| Crystal | Symmetry | Case | Theory | Remark | Result | measured |
|---|---|---|---|---|---|---|
| MgGeO₃ | #155 | under biaxial strain of -0.8% in the (112̄0) plane | DFT-PBE | - | calculated band gap 2.81 eV | unstrained MgGeO3 (Pbca): optical gap = 5.68 eV (polycrystal, 295 K, diffuse reflectance) |
| MnFe₂Ni₂ | #123 | - | MEAM (force field) | without LO-TO splitting | highest zone-center phonon 265 cm-1 | - |
| GaAlO3 | R3m | - | DFT (LDA) | doubtful: it includes the strain energy of another functional's geometry | formation energy -2.63 eV/atom | - |
| rutile NbO₂ | - | - | DFT-PBEsol | - | bulk modulus 254 GPa | NbO2 (tetragonal, I41/a): bulk modulus = 234.19 GPa (296 K, isothermal, Hill average from single-crystal constants, ultrasonic pulse) |